Formula	Symmetry	System	observed	Functional	Remark	Result
Sn2CuIn	P4/mmm	-	-	HSE03	-	electronic density of states near the Fermi level (within about 0.2 eV) 0.335 states/eV per atom
ordered Cd0.75Zn0.25Se0.25Te0.75	R3m	-	-	LDA	-	calculated energy gap 0.3 eV
AuBO2	Fmmm	-	-	HSE12s	-	calculated minimum direct band gap 2.668 eV; hole eff. mass (directional harmonic avg.) 0.928 m₀
Y2Sc2Si2N	I4/mmm	on the lattice of Y2Sc2Ge2N	-	PBEsol	-	electronic density of states near the Fermi level (within about 0.2 eV) 0.798 states/eV per atom
ZB InP	-	biaxially strained by -2% in the (110) plane	InP (F-43m): highest zone-centre phonon = 304 cm⁻¹ (at room temperature, by Raman scattering, on a single crystal)	LDA	without LO-TO splitting	top zone-centre optical mode 320 cm-1
Cu2HgZrSe2Te2	Fmm2	-	-	r2SCAN	-	volume per atom 27 A^3/atom
IrPdNi2Ge2	P4mm	-	-	PBEsol	without LO-TO splitting	top zone-centre optical mode 296 cm-1
HfNbSi2C4	P3m1	-2.25% biaxial strain in the (0001) plane	-	MACE-MPA-0 (machine-learned potential)	without LO-TO splitting	top zone-centre optical mode 690 cm-1
Cr2TiNbHf2N6	C2	-	-	r2SCAN	-	Ti–neighbour distance averaged over the 6 closest atoms 2.168 Å; Nb–neighbour distance averaged over the 6 closest atoms 2.229 Å
KGaTe2	I-42d	-	-	HISS	-	volume per atom 36 A^3/atom
GaScAl2N4	Cm	-	-	MACE-MPA-0 (machine-learned potential)	-	volume per atom 10 A^3/atom
ScZr2HgN	P4/mmm	-	-	LDA	-	B0 157 GPa